Relaxed structures from a DFT study of ZnO (P63mc) with Bi on 2.78% of the Zn sites (1.2×10²¹ cm⁻³); periodic array of neutral dopants, at the undoped r2SCAN lattice

They can include metastable forms, forms that only their symmetry keeps from distorting, and reference structures, such as a clean host or a free molecule. Many lattices were held, and may come from another functional.

A doped cell (1 Bi, 36 O and 35 Zn atoms), relaxed in r2SCAN on the undoped crystal's lattice:
72
Lattice="9.7064 0 0 4.8532 8.406 0 0 0 10.4233" pbc="T T T"
Zn 6.429 1.924 0.009
Zn 9.748 1.925 0.01
Zn 4.885 4.604 0.01
Zn 11.297 4.605 0.009
Zn 6.543 7.477 0.008
Zn 9.638 7.479 0.01
Bi 12.945 7.471 0.056
O 3.236 1.867 1.958
O 6.486 1.856 1.976
O 9.692 1.856 1.976
O 4.851 4.689 1.975
O 8.089 4.669 1.964
O 11.328 4.688 1.975
O 6.454 7.464 1.974
O 9.725 7.464 1.976
O 12.942 7.472 2.317
Zn 1.623 0.936 2.597
Zn 4.848 0.936 2.598
Zn 3.236 3.729 2.597
Zn 6.475 3.738 2.597
Zn 9.704 3.738 2.597
Zn 8.09 6.534 2.596
Zn 8.089 1.01 2.741
Zn 4.92 6.5 2.74
Zn 11.26 6.499 2.741
O 1.624 0.937 4.565
O 4.846 0.938 4.565
O 3.236 3.728 4.565
O 6.475 3.738 4.563
O 9.704 3.737 4.563
O 8.089 6.534 4.562
O 8.088 0.954 4.69
O 4.871 6.527 4.69
O 11.306 6.527 4.69
Zn 3.235 1.867 5.209
Zn 6.434 1.888 5.213
Zn 9.743 1.887 5.212
Zn 4.852 4.628 5.212
Zn 11.326 4.628 5.214
Zn 8.089 4.67 5.194
Zn 6.506 7.493 5.212
Zn 9.671 7.494 5.212
Zn 12.942 7.472 5.237
O 3.235 1.868 7.187
O 6.441 1.88 7.182
O 9.737 1.88 7.181
O 4.85 4.636 7.18
O 11.33 4.638 7.183
O 8.09 4.67 7.17
O 6.497 7.491 7.181
O 9.682 7.492 7.181
O 12.943 7.472 7.261
Zn 8.089 0.989 7.694
Zn 4.902 6.509 7.692
Zn 11.278 6.511 7.693
Zn 1.627 0.939 7.818
Zn 4.843 0.94 7.817
Zn 3.237 3.724 7.818
Zn 6.481 3.741 7.802
Zn 9.699 3.74 7.802
Zn 8.09 6.528 7.802
O 8.089 1.118 9.697
O 5.016 6.443 9.694
O 11.167 6.447 9.696
O 1.608 0.927 9.802
O 4.862 0.928 9.801
O 3.237 3.745 9.802
O 6.488 3.743 9.775
O 9.694 3.744 9.775
O 8.091 6.52 9.775
Zn 3.235 1.867 10.412
Zn 8.091 4.669 10.418
